According to PBE+D3(BJ), InBi (P4/nmm) (-2.4% uniaxial strain parallel to [001]) has a volume of 29.5 Å³/atom. When unstrained InBi (P4/nmm) is measured, the volume is 29.88 Å³/atom (diffraction). According to PBE, ordered AlP0.875As0.125 (Pmm2) has a lowest optical phonon at the zone centre (negative if imaginary) of 85.44 cm⁻¹. According to PET-OMAD-S (machine-learned potential), ScYN2 (C2/m) has a bulk modulus of 173 GPa. According to LDA, Ga4Al2SbPAs4 (C2) (+1% biaxial strain in the (001) plane) has an electron effective mass of 0.04 m_e. At the r2SCAN level, Sr2HfNbO6 (P4/mmm) (remark: doubtful: it includes the strain energy of another functional's geometry) shows a formation energy of -3.34 eV/atom. According to r2SCAN, MoSeTe (Pmmn) (remark: doubtful: it includes the strain energy of another functional's geometry) has an energy relative to the Pm order of -10.67 meV/atom. According to PBE, β-Si3N4 ((0001) in-plane biaxial strain of +1.5%) has a static dielectric constant of 8.3. Experiment gives unstrained Si3N4 (P63/m) a static permittivity of 7.9 (ceramic, hot-pressed, at 10 GHz). According to HSE06@PBE, wurtzite BP ((0001) in-plane biaxial strain of +1%) has a calculated band gap of 1.90 eV. In the lab, unstrained BP (adamantine, F-43m) shows a band gap of 2.0 eV (300 K). According to PBE+D3(BJ), SiPCl (P1) (-0.8% uniaxial strain along [001]) (remark: doubtful: it relaxed to a cell whose proportions differ from the given one's by over 8%) has a volume of 25.3 Å³/atom. At the PBEsol level, Zr2Ni (I4/mcm) shows a density of states within about 0.2 eV of the Fermi level of 1.026 states/eV per atom and a melting point of 1315 K. In experiments on it, the melting point is 1200 °C. According to LDA (VWN), HfNb5N6 (P-6m2) has a density of states within about 0.4 eV of the Fermi level of 0.238 states/eV per atom. According to LDA, BaSrZr2O6 (Fm-3m) ((001) in-plane biaxial strain of -2.4%) has an energy relative to the unstrained cell of 22.53 meV/atom and a mean in-plane stress, positive in tension of -11.10 GPa. According to PBEsol, ordered HgS0.5Te0.5 (P-4m2) (+1.5% uniaxial strain parallel to [001]) has an energy relative to the unstrained cell of 0.475 meV/atom and a uniaxial stress, positive in tension of 0.366 GPa. According to LDA, CdZnHg2Te4 (P-42m) (+1% uniaxial strain along [001]) (remark: without LO-TO splitting) has a highest zone-center phonon of 172 cm-1. At the LDA level, WNi (P4/mmm) ((001) in-plane biaxial strain of -0.8%) shows a density of states within about 0.2 eV of the Fermi level of 0.898 states/eV per atom, a mean Fermi velocity of 4.370 10⁵ m/s, an energy relative to the unstrained cell of 1.454 meV/atom and a mean in-plane stress, positive in tension of -1.916 GPa. At the r2SCAN level, Hg3Zn3SeTe5 (P3m1) (+1.5% biaxial strain in the (0001) plane) shows a strain normal to the (0001) plane of -0.954 %. According to rev-vdW-DF2, ordered Sn0.5Ge0.5Se (Pmc2_1) has a volume of 25.3 Å³/atom. According to PET-OMAD-S+D3(BJ) (machine-learned potential), 4H-SiC (P63mc) (+1.2% biaxial strain in the (0001) plane) has an energy relative to the unstrained cell of 5.303 meV/atom and a mean in-plane stress, positive in tension of 6.791 GPa. At the r2SCAN level, AuNaTe4 (P2/c) (at a pressure of 2 GPa) shows a volume of 30.5 Å³/atom. At the PBE+SOC level, ordered NbAs0.5P0.5 (Imm2) ((100) in-plane biaxial strain of -1%) (remark: doubtful: the k-mesh, or the interpolation on it, may be too coarse) shows a mean Fermi velocity of 3.038 10⁵ m/s. At the MACE-MPA-0 (machine-learned potential) level, ZnSiN2 (P3m1) (at a pressure of 9 GPa) (remark: without LO-TO splitting) shows a highest zone-center phonon of 1008 cm-1. At the LDA level, ordered Hf0.5Zr0.5Se2 (P-4m2) (remark: doubtful: the gap is so narrow that the bands may be crossed or inverted) shows a calculated band gap of 0.13 eV. At the MACE-MPA-0 (machine-learned potential) level, In2AlAs3 (I-4m2) shows a volume of 27.4 Å³/atom. According to HSE06@PBE, rhombohedral GeTe (under biaxial strain of +3% in the (0001) plane, other dimensions fixed) has a calculated smallest direct gap of 0.892 eV.